Task: estimate the DD-r2SCANH with spin-orbit coupling result for Al2TeO6 [P321].
Answer: lowest direct band-to-band transition energy minus band gap in DD-r2SCANH 0.00 eV

In experiments on LiMnO2 (I41/amd), the volume is 9.22 Å³/atom (diffraction).
Task: estimate the r2SCAN+U result for tetragonal LiMnO₂ [I4₁/amd, No. 141].
Answer: V/N 9 Å³/atom

Q: What does r2SCAN meta-GGA give for Ru₂Ga₂Al [I4/mmm, No. 139]?
A: The V/N is 14 Å³/atom.

In the lab, Tl2WO4 (phase not stated) shows a formation enthalpy of -1159 kJ/mol (298 K).
Task: estimate the r2SCAN meta-GGA result for Tl2WO4 [C2].
Answer: ΔH_f -1.8 eV per atom

Task: estimate the r2SCAN meta-GGA result for TiTaWC3 [P3m1].
Answer: V/N 11 Å³/atom

Q: What does r2SCAN meta-GGA give for a (010)-oriented surface of YPd₅Ag₂Hg₂ [Cmmm, No. 65]?
A: The surface energy σ is 0.5 J m⁻².

Task: estimate the r2SCAN meta-GGA result for Mg₄Co₂Rh₅As₃P₃ [P4/mmm, No. 123].
Answer: ρ 7.11 g/cm^3, formation energy ΔE_cp relative to the most competing phases 70 meV per atom, E_coh 4.33 eV per atom and Fermi-level density of states 0.28 per eV per atom

Task: estimate the r2SCAN meta-GGA result for the (10-10) surface of Sc2ZrRe3Os2 [R-3m].
Answer: surface energy σ 2.7 J m⁻²

When PbO (P4/nmm) is measured, the smallest direct gap is 2.84 eV (300 K, optical absorption) and the band gap is 1.96 eV (α, direct).
Task: estimate the HSE06 hybrid DFT result for PbO [P4/nmm, No. 129].
Answer: calculated direct band gap 2.98 eV and calculated band gap with SOC 2.18 eV

Task: estimate the r2SCAN meta-GGA result for Nd₈PoO₃(AsO₄)₇F [P1, No. 1].
Answer: ΔH_f -2.5 eV per atom

In the lab, MgAl2O4 (Fd-3m) shows a Young's modulus of 273 GPa (ceramic). In the lab, MgAl2O4 (spinel, Fd-3m) shows a shear modulus of 108.5 GPa (298 K).
Q: What does r2SCAN meta-GGA give for inverse spinel MgAl₂O₄ [P4₁22, No. 91]?
A: The shear modulus is 132 GPa and the Young's modulus is 328 GPa.

Q: What does DFT (PBEsol) give for Cu₂₄Ge₇Se [Imm2, No. 44]?
A: The V/N is 12 Å³/atom.

Q: What does r2SCAN+rVV10 give for Hg₆InAs₃Se₁₂ [R3m, No. 160]?
A: The V/N is 32 Å³/atom.

Q: What does r2SCAN+rVV10 give for Ruddlesden–Popper Cs2SnI2Cl2 [I4/mmm]?
A: The shear modulus is 7 GPa and the Young's modulus is 18 GPa.

Task: estimate the r2SCAN meta-GGA result for Na₃Cu₃P₂ [R-3m, No. 166].
Answer: bulk modulus K 43 GPa

Q: What does r2SCAN meta-GGA give for a (110)-oriented surface of Ca₂Pb₂YInTe₆ [C2/m, No. 12]?
A: The surface energy σ is 0.3 J m⁻².